Computed values

AuC2Na [P4/mmm], biaxially strained by +2% in the (001) plane | PBEsol | volume 18.7 Å³/atom
S3Sr [Aea2] | LDA | volume 23.0 Å³/atom
Co2FeMnPd8 [P-31m] | MACE-MPA-0 (machine-learned potential) | volume 14.5 Å³/atom
OSc6 [P-31m], biaxially strained by -2.4% in the (0001) plane | r2SCAN | volume 20.4 Å³/atom
CuHfTi [P4/nmm], biaxially strained by -1.5% in the (110) plane | PBEsol | volume 16.2 Å³/atom
C16H10HgN4S4 [C2], biaxially strained by -0.8% in the (001) plane | r2SCAN+D3(BJ) | volume 12.1 Å³/atom [experimental value: unstrained C16H10HgN4S4 (C2): volume 12.51 Å³/atom (105 K, diffraction)]
AlCd2In3Se8 [R-3m] | HSE06 | volume 25.7 Å³/atom
GePd8 [I4/mmm] | r2SCAN+rVV10 | volume 14.6 Å³/atom
ordered Ga0.5Al0.5P [P6_3mc] | rev-vdW-DF2 | volume 19.9 Å³/atom
AlCu2GaO4 [R-3m] | HSE12s | volume 10.3 Å³/atom
Cu3Ti2 [P4/nmm] | PET-OMat-S (machine-learned potential) | volume 13.8 Å³/atom [experimental value: volume 13.67 Å³/atom (diffraction)]
Mg2Si [Pnma] | PBEsol | volume 19.4 Å³/atom [experimental value: Mg2Si (Fm-3m): volume 21.34 Å³/atom (diffraction)]
FeIr6Ti [P-6m2] | PBEsol (remark: not the ground state) | volume 13.7 Å³/atom
B4NP2As [Pmm2], at 2 GPa | LDA | volume 13.2 Å³/atom
C3LuNY7 [R3m] | HSE06 | volume 22.1 Å³/atom
Cd2MgS4Zn [P-42m] | PET-MAD-S 1.6 (machine-learned potential) | volume 23.1 Å³/atom
Ir3SiO8 [Immm] | PBEsol | volume 9.9 Å³/atom
AsO2 [I4_1/amd] | r2SCAN | volume 12.2 Å³/atom [experimental value: AsO2 (Pnma): volume 13.63 Å³/atom (diffraction)]
Cd4HgSe3Te2 [Cm], biaxially strained by +1.5% in the (100) plane | Stillinger-Weber (force field) | volume 30.8 Å³/atom
Al6LaY2Zn6 [Fmmm] | r2SCAN | volume 18.7 Å³/atom
GaSeTeTl [P-6m2] | rev-vdW-DF2 | volume 30.6 Å³/atom
GeMg2Pb3Se8Sn2 [C2/m] | HSE06 | volume 25.9 Å³/atom
vacancy-ordered double perovskite Rb2SeBr6 [Fm-3m], -2.4% uniaxial strain along [111] | HSE06 | volume 34.0 Å³/atom
S3Sb4 [R-3m] | r2SCAN+rVV10 | volume 26.4 Å³/atom